Formula	Space group	Case	Functional	Remark	Result	experimental value
LiK2BiF6	R-3	-	WC	-	lowest zone-center optical phonon frequency (negative if imaginary) -39.01 cm^-1	-
Fr2MoCuI6	No. 225	-	BEEF-vdW	not the ground state	mean atomic volume 40.7 Å³/atom	-
TlGaCl5F	No. 1	-	PET-MAD-S 1.6 (machine-learned potential)	-	ΔEf -1.22 eV/atom	-
alpha-SnSe	-	uniaxial [100] strain of +1.6%	r²SCAN+rVV10	-	mean atomic volume 27.5 Å³/atom	unstrained SnSe (Fm-3m): volume 27.27 Å³/atom (diffraction)
SrScRu2Ge2	P4mm	-	GGA-PBEsol	-	resistivity–mean free path product in the basal plane 22.10 10⁻¹⁶ Ω m²; ρ × λ parallel to the c axis 25.72 10⁻¹⁶ Ω m²; Poisson's ratio from the Hill-averaged bulk and shear moduli 0.268; longitudinal wave velocity of the polycrystalline aggregate 4.169 km s⁻¹; transverse acoustic velocity vT in polycrystalline form 2.346 km s⁻¹; elastic Debye temperature θD 283.2 K	-
GaP	I4/m	at 1 GPa	PET-MAD-S 1.6 (machine-learned potential)	-	lowest zone-center optical phonon frequency (negative if imaginary) 18.57 cm^-1	-
In5AlP4Sb2	No. 156	uniaxial [1-100] strain of -1.5%	HSE	-	calculated band gap 0.00 eV	-
Na2SrPbCl6	No. 146	-	PET-OMat-S (machine-learned potential)	-	lowest zone-center optical phonon frequency (negative if imaginary) 64.35 cm^-1	-